DFT results

r2SCAN0 run on BiCdClO₂ (P2₁/m) finished: theoretical minimum direct band gap = 5.30 eV
DFT-HSE06 run on tetragonal zircon BiO₄V finished: E_f = -1.97 eV per atom
MS2 run on Na2Ti6O13 (C2/m) finished: cell length a = 15.100 Å, unit-cell edge length b = 3.733 Å, c lattice constant = 9.187 Å, β = 98.85 deg
r2SCAN+D4 run on Ba₂O₇Si₂Zn (C2/c) finished: E_f = -3.04 eV per atom
PBE+D3 run on jamesonite FePb₄S₁₄Sb₆ (remark: D3 may have made this false) finished: cell length a = 3.967 Å, unit-cell edge length b = 18.893 Å, c lattice constant = 15.597 Å, β = 92.14 deg
BLYP run on LaNiO₂ (P4/mmm) finished: elastic stiffness c33 = 230 GPa, elastic stiffness c44 = 30.5 GPa, elastic stiffness c66 = 75.0 GPa
DFT-r2SCAN run on stolzite (O₄PbW), crystal structure from r2SCAN with D4 dispersion finished: ε_∞ = 4.57; vs experimental value: electronic permittivity 4.3 (single crystal, in the basal plane, 293 K, infrared reflectivity oscillator fit)
DFT-PBEsol run on A15 Mo3Ga (Pm-3n) finished: E_f = -0.19 eV per atom; vs experimental value: formation enthalpy -66.4 kJ/mol (powder, high-temperature direct synthesis calorimetry)
PBE0 run on lawrencite (Cl₂Fe) (R-3m) finished: theoretical minimum direct band gap = 4.41 eV
r2SCAN+D3 run on La10OSe14 (I41/acd) finished: theoretical minimum direct band gap = 1.92 eV
DFT-r2SCAN run on B₁₂H₁₀O₂₄Zn (P2₁/c) finished: E_f = -2.06 eV per atom
DFT (LDA) run on BrFPb (P4/nmm) finished: E_f = -1.74 eV per atom
HSE06+D3, on the crystal relaxed again in that, Reuss's bound, as under hydrostatic pressure run on rhombohedral Bi (R-3m) (remark: relaxed again to a volume 8% smaller than its ground state's) finished: B_0 = 45 GPa; vs experimental value: bulk modulus 30 GPa
HSE06+D3 run on spinel ZnCr2S4 (Fd-3m) (remark: D3 may have made this false; the highest of several) finished: LO phonon frequency at Γ = 413 1/cm
HSE06+D3 run on La₂O₇Ti₂ (P2₁) finished: static dielectric constant κ = 46.8; vs experimental value: static permittivity 47 (ceramic, at 7.8 GHz)
PET-MAD, harmonic, on a structure that the potential relaxed and DFT didn't run on rock salt BrLi finished: ω_TO(Γ) = 158 1/cm; vs experimental value: zone-centre TO phonon 170.9 cm⁻¹ (300 K)